Simulation summary

Bi2 F2 O1 S1 (110) surface (Pmc2_1, #26), 10.3 Å thin film | HISS+SOC | calculated minimum direct band gap: 3.187 eV
Bi1 Cs1 Ga1 H1 (11-20) surface (P3m1, #156), 6.8 Å thin film | HISS | calculated minimum direct band gap: 1.822 eV
As2 La1 Li3 (10-10) surface (P-3m1, #164), 7.5 Å thin film | DFT (PBEsol) | calculated minimum direct band gap: 0.534 eV
lead hafnate (010) surface (P2_1/m, #11), 5.1 Å thin film | HSEsol | calculated minimum direct band gap: 4.357 eV [measured: bulk PbHfO3 (perovskite, Pbam): band gap = 3.4 eV (optical measurement)]
Cu2 Ge1 Hg1 S3 Te1 (010) surface (Cm, #8), 4.0 Å thin film | HISS+SOC | calculated minimum direct band gap: 2.586 eV
zircon scandium vanadate | GW (G0W0@PBE) | calculated minimum direct band gap: 4.771 eV [measured: optical gap = 3.49 eV (77 K, lowest band of the luminescence excitation spectrum)]
Al1 Ga2 In1 O6 (11-20) surface (R-3, #148), 10.3 Å thin film | HSE03 | calculated minimum direct band gap: 3.596 eV
alpha-cristobalite germanium dioxide | DFT-LDA | calculated minimum direct band gap: 3.446 eV [measured: GeO2 (rutile, P42/mnm): band gap = 4.68 eV]
La2PbI2 (P-3m1), sheet, 1 layer | DFT-LDA | calculated minimum direct band gap: 0.413 eV
Al2 As3 In1 (010) surface (Cc, #9), 6.2 Å thin film | HSE03 | calculated minimum direct band gap: 1.049 eV
Br5 K2 Li3 (010) surface (C2/m, #12), 8.4 Å thin film | hybrid DFT (HSE06) | calculated minimum direct band gap: 5.346 eV
cesium bromodiiodide (001) surface (Pnma, #62), 14.5 Å thin film | HSEsol | calculated minimum direct band gap: 2.924 eV
cadmium sulfide (100) surface (P4_2/mnm, #136), 10.6 Å thin film | GW (G0W0@r²SCAN) | calculated minimum direct band gap: 3.136 eV [measured: bulk CdS (P63mc): band gap = 2.4 eV (295 K)]
KIn2ClBr2 (I4/mmm), (110) surface, 9.6 Å film | DFT (r2SCAN) | calculated minimum direct band gap: 2.349 eV
barium azide (010) surface (P2_1/m, #11), 4.3 Å thin film | HISS | calculated minimum direct band gap: 5.274 eV
tribarium tungstate (010) surface (C2/m, #12), 12.1 Å thin film | HSE12 | calculated minimum direct band gap: 4.356 eV
Cu2HgSnS4 (Pmn21), (110) surface, 10.1 Å film | hybrid DFT (HSE06) | calculated minimum direct band gap: 1.328 eV [measured: bulk Cu2HgSnS4 (I-42m): band gap = 0.83 eV (powder, UV/Vis/NIR diffuse reflectance)]
S4 Se2 Sn1 W2 (Cm, #8), 2D sheet, 2 layers thick | HSE06@PBE | calculated minimum direct band gap: 0.946 eV
B2NP (Pmn21), (100) surface, 7.2 Å film | HISS | calculated minimum direct band gap: 3.344 eV
Al5P4As (Cm), (010) surface, 5.8 Å film | hybrid DFT (HSE06) | calculated minimum direct band gap: 1.204 eV
Ag2 Cd1 Se1 Si1 Te3 (010) surface (Cm, #8), 4.4 Å thin film | hybrid DFT (HSE06) | calculated minimum direct band gap: 2.561 eV
As2 B4 P1 Sb1 (11-20) surface (R3m, #160), 3.4 Å thin film | MVS | calculated minimum direct band gap: 1.950 eV
Cu2 Mg1 S2 Se2 Si1 (110) surface (Fmm2, #42), 5.5 Å thin film | DFT-LDA | calculated minimum direct band gap: 1.523 eV
BaCaZnAs2 (Cmc21), (110) surface, 4.2 Å film | hybrid DFT (HSE06) | calculated minimum direct band gap: 1.787 eV